Computed values

A (100)-oriented surface of BaSr(O2)2 (C2/m) was studied in DFT-r2SCAN, where its surface formation energy equals 0.33 J/m².
SnO(SO4) (C2/c) was studied in DFT-HSE06, where its calculated band-gap energy equals 4.33 eV.
BaLu2Hf4S12 (C2/m) was studied in r2SCANh, where its E_f equals -2.07 eV atom⁻¹.
AlW2O6 (P4_2/mnm) was studied in DFT-r2SCAN, where its volume equals 10.3 Å³ per atom.
Within DFT-r2SCAN, WRe2Rh3 (Pmma) is found to have a spin polarization P of the electric current (P < 0 for minority spin) of 0.00 %, a minimum plasma frequency over all directions of 4.67 eV, a free-carrier plasma frequency along the direction where it is highest of 5.88 eV, a product of bulk resistivity and electron mean free path of 10.3 10⁻¹⁶ Ω m², a resistivity–mean free path product along the most favorable axis of 9.0 10⁻¹⁶ Ω m² and a ρ × λ (worst-case axis) of 14.0 10⁻¹⁶ Ω m².
Ca4Fe14O25 (R32) was studied in r2SCAN+U, where its incompressibility equals 148 GPa.
Within DFT-HSE06, Rb2Zn2HfS5 (Cmcm) is found to have a calculated smallest direct band-gap energy E_g,dir of 1.83 eV and a calculated band gap including spin-orbit coupling of 1.78 eV.
Within r2SCAN+rVV10, a (2-1-12)-oriented surface of HgCd2F6 (P3_112) is found to have a surface formation energy of 0.66 J/m².
Within r2SCANh, CuZn7Al7GeP8S8 (Cm) is found to have a calculated band-gap energy of 1.57 eV.
Within DFT-r2SCAN, MgNiGe2O6 (C2/c) is found to have a net magnetic moment μ of 0.00 μB per atom.
Within r2SCAN, initial state alone, Ca8In2O11 (P-1) (element: O) is found to have a site-averaged O 1s BE (initial-state approximation) of 525.91 eV and a largest initial-state O 1s core-level shift between any two sites of 0.66 eV.
A (20-21)-oriented surface of La3Mg3Ni2Al (P-62m) (no spin) was studied in DFT-PBEsol, where its surface formation energy equals 0.98 J/m².
Y2CoIn (Cmcm) was studied in DFT-r2SCAN, where its maximum local magnetic moment equals 1.54 μ_B, its magnetization equals 0.00 T, its magnitude of the spin polarisation of the Fermi-level density of states equals 0.00 % and its energy gain of the FM state over the most stable alternative spin configuration equals -13 meV per magnetic atom.
Within r2SCAN+rVV10, In10Ga4Se21 (P31c) is found to have a volume of 27.1 Å³ per atom.
Within DFT-r2SCAN, a (100)-oriented surface of LaSc3TaCN4 (C2/m) is found to have a work function Φ of 1.95 eV.
Li2Sr3B26 (Cmmm) (compare: mixture) was studied in RPBE, where its bandgap computed using the RPBE functional equals 0.39 eV.
Within DFT-r2SCAN, Cs2Cu6P5 (I4/mmm) is found to have a calculated density of 5.10 g cm⁻³, a formation energy ΔE_cp relative to the most competing phases of 93 meV/atom, an atomization energy per atom of 3.42 eV atom⁻¹ and a density of states at the Fermi level of 0.53 per eV per atom.
Ti3TaC4 (C2/m) was studied in DFT-r2SCAN, where its calculated band-gap energy equals 0.00 eV.
Y3Pt5Bi5 (R3m) was studied in r2SCAN+rVV10, where its calculated density equals 12.13 g cm⁻³, its formation energy ΔE_cp relative to the most competing phases equals 165 meV/atom, its atomization energy per atom equals 5.07 eV atom⁻¹ and its density of states at the Fermi level equals 0.27 per eV per atom.
Within an optimally tuned hybrid with spin-orbit coupling, I-copper tungsten sulfide is found to have a calculated band-gap energy of 2.56 eV. In experiments on it, the optical gap is 2.1 eV (roughly, at an unstated temperature, by diffuse reflectance, on a powder).
Within r2SCAN+rVV10, against HSE06's band edges, the H_i defect in Mg3CdTe4 (P6_3/mmc) is found to have a defect formation energy of interstitial hydrogen in the +1 charge state for E_F at the top of the valence band of 1.06 eV.
Sr2YS3 (I4/mmm) was studied in DFT-PBEsol, where its calculated density equals 4.16 g cm⁻³, its formation energy ΔE_cp relative to the most competing phases equals 58 meV/atom and its density of states at the Fermi level equals 0.26 per eV per atom.
Within DFT-r2SCAN, Ni5Ga2C (Cmm2) is found to have a volume of 10.8 Å³ per atom.
Within r2SCAN+rVV10, iron(III) sulphate (Fe2(SO4)3) (R-3) is found to have a shear modulus of 35 GPa and a Young's modulus (Y) of 86 GPa.
Within r2SCAN+rVV10, W23Sn3Bi3 (Pma2) is found to have a volume of 18.7 Å³ per atom.
Within DFT-r2SCAN, Ge2SiN4 (P2_1/m) is found to have an incompressibility of 217 GPa.
AlRhO3 (R3c) was studied in DFT-HSE06, where its net magnetic moment μ equals 0.00 μB per atom.
Within RPBE, a (10-10)-oriented surface of MgIrB (P6_222) is found to have a C adsorption energy (RPBE) of 2.02 eV.
Within DFT-r2SCAN, Ni2Cd3Ge (Fd-3m) is found to have a calculated density of 9.30 g cm⁻³, a formation energy ΔE_cp relative to the most competing phases of 11 meV/atom, an atomization energy per atom of 2.85 eV atom⁻¹ and a density of states at the Fermi level of 0.38 per eV per atom.
The (010) surface of Ra2PtAu2 (Cmcm) was studied in DFT-r2SCAN, where its work function Φ equals 1.70 eV.
BaCuP (P213) was studied in a learned potential, on slabs that it relaxed and DFT didn't, where its Wulff-averaged surface energy from slabs optimized by a machine learning interatomic potential without DFT relaxation equals 0.78 J/m², its fractional contribution of the dominant facet family to the Wulff surface area, using MLFF-relaxed rather than DFT-relaxed slabs equals 63 %, its flatness of the equilibrium crystal shape from slabs relaxed with a machine-learning potential rather than DFT equals 1, its elongation of the equilibrium crystal shape from slabs relaxed with a machine-learned potential rather than DFT equals 1 and its sphericity Ψ of the Wulff construction from slabs optimized with a machine-learned interatomic potential and not with DFT equals 0.95.
orthorhombic manganese monophosphide was studied in DFT-r2SCAN, where its shear modulus equals 116 GPa and its Young's modulus (Y) equals 256 GPa.